{"formula": "orthorhombic ordered Cd0.8Mg0.2Se0.8Te0.2", "sg": "#44", "xc": "mBEEF", "volume [Å³ per atom]": 30.0}
{"formula": "trigonal B4N2PAs", "sg": "#156", "case": "at 3 GPa", "xc": "PET-OMat-S (machine-learned potential)", "volume [Å³ per atom]": 9.2}
{"formula": "fluorite calcium fluoride", "case": "-2.25% uniaxial strain along [111]", "xc": "DFT (r2SCAN)", "volume [Å³ per atom]": 13.4, "observed": "unstrained CaF2 (Fm-3m): volume 13.59 Å³/atom (diffraction)"}
{"formula": "CaLi2AlS4", "sg": "I-42m", "xc": "DFT (PBEsol)", "volume [Å³ per atom]": 18.9}
{"formula": "trigonal ordered HgSe0.5Te0.5", "sg": "#156", "xc": "BEEF-vdW", "volume [Å³ per atom]": 35.2}
{"formula": "WMoO6", "sg": "R3m", "case": "at 6 GPa", "xc": "revPBE0", "volume [Å³ per atom]": 13.6}
{"formula": "monoclinic ordered Zr1.5Ti0.5PSe2", "sg": "#6", "xc": "vdW-DF2", "volume [Å³ per atom]": 23.9}
{"formula": "monoclinic Rb2BaThSe4", "sg": "#10", "xc": "PET-OMat-S+D3(BJ) (machine-learned potential)", "volume [Å³ per atom]": 35.0}
{"formula": "LiICl2", "sg": "P63/mmc", "xc": "hybrid DFT (HSE06)", "volume [Å³ per atom]": 27.7}
{"formula": "SrTe", "sg": "P63/mmc", "case": "+1.2% uniaxial strain along [11-20]", "xc": "DFT (PBEsol)", "volume [Å³ per atom]": 36.7}
{"formula": "TiNi3", "sg": "Fmmm", "xc": "OFR2", "volume [Å³ per atom]": 11.4, "observed": "TiNi3 (P63/mmc): volume 11.67 Å³/atom (diffraction)"}
{"formula": "Ra3SrO4", "sg": "Cmmm", "xc": "hybrid DFT (HSE06)", "volume [Å³ per atom]": 21.8}
{"formula": "tetragonal ordered In0.6Al0.4Sb", "sg": "#119", "xc": "DFT (r2SCAN)", "volume [Å³ per atom]": 32.8}
{"formula": "orthorhombic BAl4SbAs4", "sg": "#44", "case": "at 6 GPa", "xc": "PET-OMAD-S (machine-learned potential)", "volume [Å³ per atom]": 20.3}
{"formula": "GaAlAsSb", "sg": "R3m", "case": "-3% biaxial strain in the (0001) plane", "xc": "PET-OMat-S (machine-learned potential)", "volume [Å³ per atom]": 25.8}
{"formula": "trigonal Hf2ZrS6", "sg": "#162", "xc": "DFT-LDA", "volume [Å³ per atom]": 20.4}
{"formula": "tetragonal Ba2LaAu", "sg": "#123", "xc": "AM05", "volume [Å³ per atom]": 38.1}
{"formula": "Ca3PBr3", "sg": "Pm-3m", "case": "-0.5% uniaxial strain along [001]", "xc": "DFT-LDA", "volume [Å³ per atom]": 26.5}
{"formula": "monoclinic Sn2PtS4Se2", "sg": "#12", "xc": "rVV10", "volume [Å³ per atom]": 23.4}
{"formula": "HfV2C2", "sg": "R-3m", "xc": "DFT (PBEsol)", "volume [Å³ per atom]": 11.4}
{"formula": "orthorhombic silver thioarsenate (Ag3AsS4)", "sg": "#31", "xc": "PET-OMAD-S+D3(BJ) (machine-learned potential)", "volume [Å³ per atom]": 20.5, "observed": "volume 22.33 Å³/atom (diffraction)"}
{"formula": "cubic Mg2ScAu", "sg": "#216", "xc": "r²SCAN+SOC", "volume [Å³ per atom]": 19.0}
{"formula": "OsRuSe4", "sg": "P21/c", "xc": "DFT (PBEsol)", "volume [Å³ per atom]": 17.4}
{"formula": "orthorhombic ordered Sc0.5In0.5N", "sg": "#59", "xc": "DFT (PBEsol)", "volume [Å³ per atom]": 11.9}